Measurements on MnPt3 (Pm-3m) find a volume of 14.83 Å³/atom (diffraction). PBEsol gives L12 MnPt3 (space group Pm-3m) (spins alternating (111) planes) a V/N of 14.6 Å³ per atom.
PET-MAD-S 1.6+D3(BJ) (machine-learned potential) gives PbSi2C3 (space group Imm2) (uniaxial strain ε = +1.6% along [010]) a V/N of 12.6 Å³ per atom.
PBE predicts that Hf3ZrO8 (space group P-4m2) (-1% biaxial strain in the (100) plane) has a V/N of 11.2 Å³ per atom.
In the lab, Mg2Sn (Fm-3m) shows a volume of 25.80 Å³/atom (diffraction). PBE+D3(BJ) predicts that antifluorite Mg2Sn (space group Fm-3m) has a V/N of 25.2 Å³ per atom.
Experiment gives unstrained InPO4 (Cmcm) a volume of 11.75 Å³/atom (diffraction). LDA gives InPO4 (space group Pnma) (uniaxial strain ε = -2.4% along [010]) a V/N of 12.0 Å³ per atom.
PBEsol predicts that LaEuP2O8 (space group I-4m2) ((110)-plane biaxial strain: -1%) has a V/N of 13.1 Å³ per atom.
PBE+U predicts that Ge2VO4 (space group P42/mbc) has a V/N of 14.0 Å³ per atom.
When unstrained BaSnO3 (Pm-3m) is measured, the volume is 13.87 Å³/atom (diffraction). rigid-ion Morse (force field) predicts that cubic BaSnO3 ((111)-plane biaxial strain: -2%) has a V/N of 13.7 Å³ per atom.
PBE+D3(BJ) predicts that TiMo3Se4Te4 (space group P3m1) ((0001)-plane biaxial strain: +1%) has a V/N of 22.4 Å³ per atom.
Experimentally, TiSe2 (P-3m1) at ambient pressure has a volume of 21.80 Å³/atom (diffraction). LDA predicts that 1T-TiSe2 (pressurized to 3 GPa) has a V/N of 19.3 Å³ per atom.
PBEsol predicts that ordered Sn0.5Ge0.5 (space group I-4m2) (uniaxial strain ε = +3.6% along [110]) has a V/N of 22.9 Å³ per atom.
PET-OMAD-S (machine-learned potential) gives In2GaTe3 (space group P-3m1) a V/N of 27.5 Å³ per atom.
MACE-MPA-0 (machine-learned potential) gives Ag2Ni3Sn2 (space group C2/m) ((001)-plane biaxial strain: -2.4%) a V/N of 17.4 Å³ per atom.
PET-OMAD-S (machine-learned potential) gives Ti2CuZnSi4 (space group P-4m2) (+3.6% biaxial strain in the (110) plane) a V/N of 14.3 Å³ per atom.
GFN1-xTB (tight binding) predicts that ordered In0.5Ga0.5P (space group Pmn21) has a V/N of 24.0 Å³ per atom.
PBE predicts that Pb2FeNbO6 (space group P4/mmm) ((001)-plane biaxial strain: -1.2%) (remark: not the ground state) has a V/N of 12.9 Å³ per atom.
LDA gives SnMoS3Se (space group P3m1) a V/N of 19.6 Å³ per atom.
PBEsol predicts that W3Ge2Si4 (space group Fmm2) (uniaxial strain ε = +1.2% along [010]) has a V/N of 14.0 Å³ per atom.
LDA gives ordered CdS0.875Se0.125 (space group P3m1) a V/N of 24.1 Å³ per atom.
PET-OMat-S (machine-learned potential) predicts that Rh5Ni3 (space group Cmm2) has a V/N of 13.0 Å³ per atom.
r2SCAN gives LaSc2S4Br (space group P4/mmm) a V/N of 29.5 Å³ per atom.
Measurements on CuCl (P63mc) find a volume of 21.25 Å³/atom (diffraction). PBE predicts that wurtzite CuCl has a V/N of 20.0 Å³ per atom.
PET-OMat-S (machine-learned potential) gives WRuO4 (space group P-421m) a V/N of 11.3 Å³ per atom.
PET-OMat-S (machine-learned potential) predicts that Co3Ni3Cu2 (space group Pmm2) ((100)-plane biaxial strain: +1%) has a V/N of 11.2 Å³ per atom.